NaAgIn2Se3Te [P1] by MS2 (remark: doubtful: it includes the strain energy of another functional's geometry) → E_mix (ref. Ag2In2Se3Te and Na2In2Se3Te, both C2) 8.735 meV per atom
Cs3Au3P2 [R-3m] by HSE → V/N 33 Å³ per atom
V3Cu2 intermetallic [I4/mmm], at p = 3 GPa by HSE → density of states within about 0.2 eV of the Fermi energy 0.510 states/eV per atom
tantalum gallium silicide Ta6GaSi [Pm-3] by GGA-PBEsol (remark: without LO-TO splitting) → top zone-centre optical mode 244 cm-1
WRu3 intermetallic [Pm-3m] by HSE → V/N 14 Å³ per atom
CdCo3Al2 intermetallic [P4/mmm] by SCAN+rVV10 (remark: doubtful: it includes the strain energy of another functional's geometry) → E_form -0.3 eV/atom
BaRhGa3 intermetallic [I4mm] by GGA-PBEsol → stiffness matrix element C33 113.6 GPa, stiffness matrix element C44 33.83 GPa, direction-averaged Drude plasma frequency 4.906 eV, intraband plasma frequency ω_p (E ∥ ab) 5.382 eV, Drude plasma frequency for light polarized along c 3.780 eV, direction-averaged ρλ 12.19 10⁻¹⁶ Ω m²
magnesium molybdenum oxide MgMoO4 [I41/amd] by r²SCAN+rVV10 (remark: doubtful) → directionally averaged hole effective mass (harmonic mean) 4.237 m_0
Ta3Pd2 intermetallic [I4/mmm] by r²SCAN → c-axis resistivity–mean free path product 20.70 10⁻¹⁶ Ω m²
gallium aluminum arsenide GaAl5As6 [P-4m2] by B1WC → calculated band gap 2.1 eV
Ti3Ir2Pt intermetallic [P4/mmm], biaxially strained by +1.2% in the (001) plane by r²SCAN → V/N 15 Å³ per atom
α-cristobalite SiO2 [P41212], -1% biaxial strain in the (110) plane by GGA-PBEsol → V/N 14 Å³ per atom [measured: unstrained SiO2 (P41212): volume 14.27 Å³/atom (diffraction)]
CaAuF5 [P-1], +1% biaxial strain in the (001) plane by SevenNet-l3i5 (machine-learned potential) → V/N 19 Å³ per atom
GeTe2 [P42/mnm] by r²SCAN → density of states within about 0.2 eV of the Fermi energy 0.781 states/eV per atom
CdTi5 intermetallic [P-6m2], at p = 10 GPa by LDA → V/N 16 Å³ per atom
magnesium mercury zinc telluride Mg2HgZn2Te5 [R3m] by PET-OMat-S (machine-learned potential) (remark: without LO-TO splitting) → top zone-centre optical mode 275 cm-1
HgZnSeTe [R3m] by PET-OMat-S (machine-learned potential) (remark: without LO-TO splitting) → top zone-centre optical mode 162 cm-1
lithium tantalum bismuth oxide Li3Ta2BiO9 [P-3m1] by GGA-PBEsol (remark: without LO-TO splitting) → top zone-centre optical mode 914 cm-1
MgLaPd2Al intermetallic [I-4m2] by HSE → calculated band gap 0.0 eV
Mg4Nb2Pd3Au3 [I4/mmm] by PET-OMat-S (machine-learned potential) → E_form -0.5 eV/atom
Pb3SiO8 [Cmmm] by r²SCAN → mass density 8.735 g/cm3, mean NN distance 1.947 Å, lattice parameter along the a axis 6.746 Å, b lattice parameter 6.755 Å, length of lattice vector c 6.487 Å, average Pb-site bond length (6 nearest neighbors) 2.170 Å
Ba5Se4Te [Immm] by r²SCAN → E_form -2.3 eV/atom
silver niobium selenide Ag3NbSe4 [P-43m] by optB88-vdW → E_form -0.4 eV/atom
La4O4BrClI2 [I4mm] by HSE → calculated band gap 4.8 eV